Computed values

- epsilon-Hf3N2: PBEsol atomic volume 14 A^3/atom
- cubic TaPtSi [F-43m, cubic], lattice fixed to that of TaNiSi: PBEsol density of states within about 0.2 eV of the Fermi energy 0.952 states/eV per atom, mean Fermi velocity ⟨vF⟩ 3.224 10⁵ m/s
- tetragonal La2RuAlO6 [P4/mmm, tetragonal], P = 1.5 GPa: PBE (remark: doubtful) largest atomic spin magnetic moment 0.492 μB
- orthorhombic In6PNAs4 [Pmm2, orthorhombic], under biaxial strain of +2.4% in the (001) plane: PBE computed Eg 0.0 eV
- orthorhombic MgGeO2 [Cmc2_1, orthorhombic], +1.5% uniaxial strain parallel to [010]: rev-vdW-DF2 electron band mass 0.42 mₑ
- monoclinic In2ScAlN4 [Pm, monoclinic]: LDA computed Eg 1.2 eV
- Ba2MnCrO6 [P4/mmm]: HSE06 (remark: not the ground state) largest atomic spin magnetic moment 2.659 μB
- cubic ThSn3 [Pm-3m, cubic], lattice fixed to that of ThRh3: SevenNet-0 (machine-learned potential) longitudinal wave speed cL in a polycrystal 4.829 km/s, shear sound speed (polycrystalline) 2.431 km/s, elastic-constant Debye temperature TD 311.2 K
- cubic InGa [Pm-3m, cubic]: LAK (remark: doubtful: it includes the strain energy of another functional's geometry) energy relative to the C2/m phase 29.30 meV per atom
- tetragonal Li2VOF3 [P4_1, tetragonal]: PBE+U net magnetic moment μ 0.3 μB per atom
- orthorhombic ZrTi2Zn2Sn2 [Fmmm, orthorhombic], under biaxial strain of -2% in the (010) plane: PET-OMAD-S (machine-learned potential) atomic volume 17 A^3/atom
- orthorhombic NaCuInS3 [Imm2, orthorhombic]: MACE-MPA-0 (machine-learned potential) (remark: without LO-TO splitting) highest phonon wavenumber at q = 0 (without LO–TO splitting) 310 cm^-1
- Fe2RhCo [Fm-3m]: PBEsol computed Eg 0.0 eV
- tetragonal Zr5CN4 [I4/m, tetragonal]: PBEsol atomic volume 12 A^3/atom
- Al2Nb [P6/mmm]: PBEsol atomic volume 16 A^3/atom
- monoclinic HfGe2SiO8 [P2, monoclinic]: PBE (remark: doubtful) directionally averaged hole effective mass (harmonic mean) 1.623 mₑ
- monoclinic NaCoMn2O6 [C2/m, monoclinic]: PBE+U largest atomic spin magnetic moment 3.160 μB
- orthorhombic ZrTiC2 [Pmmn, orthorhombic]: PET-OMat-S (machine-learned potential) heat of formation -0.8 eV/atom
- R-phase bismuth ferrite, under biaxial strain of -1.5% in the (0001) plane: PBE (remark: not the ground state) atomic volume 12 A^3/atom [experimental value: unstrained BiFeO3 (R3c): volume = 12.47 Å³/atom (295 K, diffraction)]
- vacancy-ordered double perovskite cesium hexachlorostannate: PW91 computed min. direct gap 2.638 eV [experimental value: optical gap = 4.53 eV (powder, diffuse reflectance)]
- rhombohedral InGaSSe [R3m, rhombohedral], +1.5% uniaxial strain parallel to [11-20]: r2SCAN+D3(BJ) atomic volume 26 A^3/atom
- orthorhombic La3Co2Ga5Sn4 [Immm, orthorhombic]: PBE largest atomic spin magnetic moment 0.000 μB
- monoclinic Hg4SSeTe2 [P2/m, monoclinic]: MACE-MPA-0 (machine-learned potential) bulk modulus K 52 GPa
- TiPtSe4, atomically thin sheet: PBEsol computed Eg 0.0 eV